DFT results

When a neutral Ti-on-Si antisite in C54 TiSi2 (Fddd) (36-atom cell) is calculated with r²SCAN, the density of states within about 0.4 eV of the Fermi level is 0.400 states/eV per atom.
In experiments on In2O3 (Ia-3), the ionisation energy is 8.15 eV. We ran GGA-PBE on the (0001) surface of corundum-type In2O3 (R-3c) (9.8 Å film) and found that its ionization potential is 6.38 eV.
We ran PW91 on LiFe6Si2Ge2 (R3m) and found that its density of states within about 0.4 eV of the Fermi level is 0.755 states/eV per atom, its spin polarisation near the Fermi level is -57.27 % and its largest spin moment on one atom is 1.560 μB.
When Sn (I41/amd) is measured, the volume is 27.05 Å³/atom (diffraction). When beta-Sn (I41/amd) is calculated with GGA-PBEsol, the volume is 26.9 Å³/atom.